Calculated properties

Crystal & Space group & Functional & Remark & Result & lab value \\
\hline
Ba$_{2}$SnBi$_{2}$ & Immm, orthorhombic & GGA-PBEsol & without LO-TO splitting & maximum zone-center phonon frequency (no LO-TO splitting) 111 cm-1 & - \\
Sr$_{2}$SnO$_{4}$ (strontium orthostannate) & P4$_{2}$/ncm, tetragonal & HSEsol & - & theoretical widest band gap in the vicinity of the Fermi level 4.804 eV; theoretical E$_{LUMO}$ − E$_{HOMO}$ 4.804 eV & Sr2SnO4 (Cmce): optical gap 4.6 eV (roughly, at an unstated temperature, by optical absorption) \\